First-principles data

Li2TeCl6 [P-31c, No. 163] / LDA / E_f -1.36 eV per atom
Cu2Sb-type MnAlGe [P4/nmm], -0.5% uniaxial strain along [100] / HSE06 / DOS near E_F (about ±0.2 eV) 0.263 states/eV per atom / spin polarization near the Fermi level -13.42 % / maximum atom-resolved spin moment 3.836 μB; vs observed: unstrained MnAlGe (P4/nmm): ordered moment 1.4 μB (powder, for Mn, neutron diffraction)
InMn2Rh3 [P4/mmm, No. 123], uniaxial [001] strain of -1.6% / PBEsol / net magnetization 1.37 μB per atom
Nb7Ni6 mu phase / r2SCAN / atomic volume 14.3 Å3/atom
CaCrCoC2 [I-4m2, No. 119] / r2SCAN / E_f -0.10 eV per atom
V8Ta [I4/mmm, No. 139] / r2SCAN / cell length a 9.093 angstrom / lattice parameter c 3.023 angstrom / calculated density 7.821 g/cc / average nearest-neighbor distance ⟨d_NN⟩ 2.534 angstrom
Nb6Cr [C2/m], +1% biaxial strain in the (010) plane / r2SCAN / DOS near E_F (about ±0.2 eV) 1.224 states/eV per atom / E_strained − E_unstrained 2.292 meV per atom / mean in-plane stress σ_∥ (positive = tensile) 2.105 GPa
AlB4N5 [I-4m2] / PBEsol / lowest Γ-point phonon frequency excluding acoustic modes (imaginary reported as negative) 244.0 cm-1
In2ScB2N5 [R3m, No. 160] / MS0 (remark: doubtful) / direction-averaged hole mass m_h (harmonic mean) 0.607 m₀
Sc4HfCd5 [P4/mmm, No. 123] / r2SCAN / compression modulus 79 GPa
Fe13Ga3 [Amm2, No. 38] / PBEsol+SOC / DOS near E_F (about ±0.4 eV) 0.841 states/eV per atom / maximum atom-resolved spin moment 2.468 μB / maximum absolute site-resolved orbital moment m_orb 0.084 μB
Fr2CuCl5 [P4/mmm] / mBEEF / net magnetization 0.16 μB per atom
Au2Cu3 [Fdd2, No. 43] / PET-OMAD-S (machine-learned potential) / G_VRH 27.81 GPa / VRH-averaged elastic modulus E 78.70 GPa / E − E(R-3m) -46.35 meV per atom / Poisson's ratio (Voigt–Reuss–Hill average) 0.415 / v_L (polycrystal) 3.685 km/s / v_t (polycrystal) 1.403 km/s
BaYPt4 [F-43m] / PBEsol+SOC / theoretical electronic band gap 0.00 eV
La3Pt2N3P2 [I4/mmm], on the lattice of La3Ni2N3P2 / HSE06 / theoretical electronic band gap 0.00 eV
Y5Te7 [C2/m, No. 12] / PBEsol / atomic volume 30.8 Å3/atom
Pb4ZnSeTe4 [I4/mmm, No. 139] / GFN1-xTB (tight binding) / G_VRH 32.00 GPa / VRH-averaged elastic modulus E 84.90 GPa / elastic constant C11 122.1 GPa / elastic constant C12 102.5 GPa / elastic constant C13 33.20 GPa / elastic constant C33 156.4 GPa
Na6PO5Br [F-43m] / PBEsol / lowest Γ-point phonon frequency excluding acoustic modes (imaginary reported as negative) -35.83 cm-1
Nb3Mo13 [Amm2, No. 38] / HSE06 / DOS near E_F (about ±0.4 eV) 0.436 states/eV per atom
ZnIn3AsTe4 [P1, No. 1] / r²SCANh / theoretical direct band gap 1.493 eV
SrRh6Sn3As [P-6m2, No. 187] / PBEsol / E_f -0.55 eV per atom
Co7Au [Fm-3m, No. 225] / SevenNet-0 (machine-learned potential) (remark: without LO-TO splitting) / highest-frequency Γ mode without LO–TO splitting 226 cm-1
MoPbO2 [P3m1] / rev-vdW-DF2 / E_f -1.24 eV per atom
LiMgPtAs [F-43m] / RPA@r²SCAN / E_f -0.61 eV per atom
C2H4FNS [P-1] / r²SCAN+D3(BJ) (remark: doubtful: two programs disagree under rev-vdW-DF2) / atomic volume 10.9 Å3/atom
UNiGa [P-62m] / GAM (remark: doubtful) / E_f -0.56 eV per atom
ZrPt6Al [P4/mmm, No. 123] / EAM (force field) / atomic volume 16.1 Å3/atom
PtZn2Cu4 [R3m, No. 160] / SOGGA / DOS near E_F (about ±0.2 eV) 0.349 states/eV per atom
RuCo4Ir3 [Pmmm, No. 47] / PBEsol / calculated density 15.72 g/cc / average nearest-neighbor distance ⟨d_NN⟩ 2.550 angstrom / cell length a 3.547 angstrom / b lattice parameter 3.687 angstrom / lattice parameter c 7.375 angstrom / average of the 12 shortest interatomic distances from the Ir site 2.577 angstrom
In2Ga3P4As [R3m, No. 160] / PET-OMAD-S (machine-learned potential) / G_VRH 34.70 GPa / VRH-averaged elastic modulus E 89.08 GPa / elastic constant C11 118.6 GPa / elastic constant C12 44.15 GPa / elastic constant C13 38.22 GPa / elastic constant C33 139.7 GPa
Ga2AlB2P5 [R3m], on the lattice of Ga2AlB2As5 / HSE06 / theoretical direct band gap 1.426 eV
Cs2SiF6 [Fm-3m, No. 225], +1% isotropic strain within the (111) plane / PBEsol / E_strained − E_unstrained 0.361 meV per atom / mean in-plane stress σ_∥ (positive = tensile) 0.265 GPa